Calculations on a (110)-oriented Al5Cu2Ni3 surface (P4/mmm, tetragonal) (film 6.2 angstroms in thickness) with DFT-r2SCAN (remark: doubtful: it includes the strain energy of another functional's geometry) yield a surface formation energy of 1.56 J/m².
With DFT-r2SCAN, we obtain for tantalum mononitride (P-6m2, hexagonal) (-2.4% biaxial strain in the (0001) plane) an electronic DOS in a window of about ±0.4 eV centered on the Fermi energy of 0.034 states/eV per atom.
Calculations on a neutral missing titanium atom (VTi) (next to 5 S and 1 Se) in a sheet of Ti3S5Se (relative to the pure elements, supercell of 27 atoms) with PET-OMat-S (machine-learned potential) yield a formation enthalpy of 5.70 eV.
Calculations on a (100)-oriented PtIrGe2 surface (Pmn2_1, orthorhombic) (film 5.5 angstroms in thickness) with DFT-r2SCAN yield a work function φ of 4.78 eV.
Calculations on neutral tungsten on the niobium site (WNb) in W3Nb (Cmmm, orthorhombic) (supercell of 36 atoms) with DFT-PBEsol yield an electronic DOS in a window of about ±0.4 eV centered on the Fermi energy of 0.449 states/eV per atom.
With PET-OMat-S (machine-learned potential), we obtain for TiGeSi (Fdd2) a formation enthalpy of -0.46 eV/atom.
With LAK, we obtain for SnSiGe2 (Pm) an electronic DOS in a window of about ±0.4 eV centered on the Fermi energy of 0.028 states/eV per atom.
Calculations on the (010) surface of TiTa2NbO8 (Imm2) (3.4 Å film) with DFT-PBEsol yield an electronic DOS in a window of about ±0.2 eV centered on the Fermi energy of 0.412 states/eV per atom and a near-EF spin polarization of 71.62 %.
With DFT (LDA), we obtain for a neutral missing tin atom (VSn) in ordered Sn0.125Si0.875 (P3m1, trigonal) (32-atom simulation cell, Sn-rich chemical potentials) (remark: doubtful: it includes the strain energy of another functional's geometry) a formation enthalpy of 2.31 eV.
With DFT-PBEsol, we obtain for Zr2Hf4C5N (Pm, monoclinic) an average distance from N to its 6 nearest neighbors of 2.310 Å and an average distance from C to its 6 nearest neighbors of 2.304 Å.
With DFT-PBE, we obtain for a substitutional hafnium impurity at the niobium site (HfNb) (site 2 of 2) in Nb2TaCN2 (Imm2, orthorhombic) ((001) biaxial strain ε∥ = +1.5% (ordered-cell indexing), 25% Hf) an electronic DOS in a window of about ±0.4 eV centered on the Fermi energy of 0.381 states/eV per atom.
Calculations on PdNiCo10Fe2Mn2 (I4/mmm, tetragonal) with DFT-PBEsol yield an electronic DOS in a window of about ±0.4 eV centered on the Fermi energy of 1.367 states/eV per atom, a near-EF spin polarization of -4.97 %, a highest spin moment of any atom of 2.695 μB and a MnFeCo5Ni–MnFeCo5Pd mixing energy (P4/mmm endmembers as reference) of 5.494 meV atom⁻¹.
With DFT-PBEsol, we obtain for the (100) surface of TaVN (P4/nmm) (7.6 Å film) a work function φ of 3.93 eV.
With PET-OMAD-S (machine-learned potential), we obtain for a (11-20)-oriented SnIn3Au2 surface (R3m, rhombohedral) (film 4.6 angstroms in thickness) a surface formation energy of 0.63 J/m².
Calculations on the (001) surface of W2MoSi6 (C222) (6.6 Å film) with DFT-r2SCAN yield a work function φ of 4.30 eV.
Calculations on a (100)-oriented B3NP2 surface (Imm2, orthorhombic) (film 6.0 angstroms in thickness) with DFT-HSE06 yield a valence band maximum below the vacuum level of 6.10 eV.
With DFT-r2SCAN, we obtain for a (11-20)-oriented NbVC2 surface (P-6m2, hexagonal) (film 9.1 angstroms in thickness) a work function φ of 3.82 eV.
Calculations on rhombohedral nickel monosulfide with DFT-PBEsol yield a volume of 13.2 A^3/atom. Experiment gives it a volume of 13.96 Å³/atom (diffraction).
Calculations on the (10-10) surface of Zr2TaC3 (P-3m1) (8.4 Å film) with DFT-r2SCAN yield a mean distance to the closest neighbouring atom of 2.165 Å, a film thickness (nucleus to nucleus) of 7.205 Å and a closest atom–atom distance of 2.060 Å.
With HSEsol, we obtain for Cd2Hg3ZnTe6 (P3m1) a calculated energy gap between occupied and unoccupied states of 0.329 eV.
Calculations on neutral interstitial carbon (C_i) in NiPtCo2 (Pmmm, orthorhombic) (supercell of 32 atoms) with DFT-r2SCAN (remark: doubtful) yield a total magnetic moment per cell of 38.63 μB.
Calculations on a substitutional indium impurity at the gallium site (InGa) (site 2 of 2) in ordered Ga0.75Al0.25P (Pmm2, orthorhombic) (sublattice concentration 1/12) with DFT-PBEsol yield a unit-cell edge length a of 3.870 Å, a cell parameter along the b axis of 7.735 Å, a c of 5.474 Å, a mean dopant–neighbour distance over the 4 closest atoms of 2.504 Å and a change in average atomic volume of 1.490 %.
With PBEsol+D3(BJ), we obtain for a sheet of MgZnCl4 (C2/m) (1 layer) an electron affinity (EA) of 3.35 eV.
With PW91, we obtain for a (110)-cut slab of AgSc (film thickness ~12 Å) a calculated band-gap energy of 0.00 eV.
With HSE06@PBE, we obtain for a 2D sheet of ordered Sn0.5Ge0.5Sb2Te4 (Cm, monoclinic) (1 layer thick) (remark: doubtful) a valence band maximum below the vacuum level of 5.05 eV.
Calculations on neutral interstitial nitrogen (N_i) in fluorite-type cobalt disilicide (Fm-3m, cubic) (24-atom simulation cell, Co-rich chemical potentials) with PET-OMat-S (machine-learned potential) yield a formation enthalpy of 1.78 eV.
Calculations on the (11-20) surface of PdSe (P63/mmc) (5.7 Å film) with DFT (LDA) (remark: doubtful: it includes the strain energy of another functional's geometry) yield a surface formation energy of 0.86 J/m².
With DFT-PBEsol, we obtain for a (010)-oriented NbTaVC3 surface (Imm2, orthorhombic) (film 6.6 angstroms in thickness) a mean distance to the closest neighbouring atom of 2.094 Å, a film thickness (nucleus to nucleus) of 4.507 Å and a closest atom–atom distance of 1.969 Å.
Calculations on a neutral missing hydrogen atom (VH) (site 1 of 2) in H4NF (P6_3mc, hexagonal) (relative to the pure elements, supercell of 36 atoms) with DFT-r2SCAN yield a formation enthalpy of 3.04 eV.
With r2SCAN+D3(BJ), we obtain for a 2D sheet of NbSeSBr2 (C2/m, monoclinic) (1 layer thick) an electron affinity (EA) of 4.32 eV.
With B3LYP, we obtain for AlGaO3 (R32, rhombohedral) a calculated maximum gap around the Fermi energy of 6.346 eV and a calculated energy gap between occupied and unoccupied states of 6.346 eV. Experimentally, AlGaO3 (alloy, R-3c) has a band gap of 6.45 eV (film, XPS energy-loss onset).
With MACE-MPA-0+D3(BJ) (machine-learned potential), we obtain for PtHfSSe3 (Pm, monoclinic) a compression modulus of 46 GPa.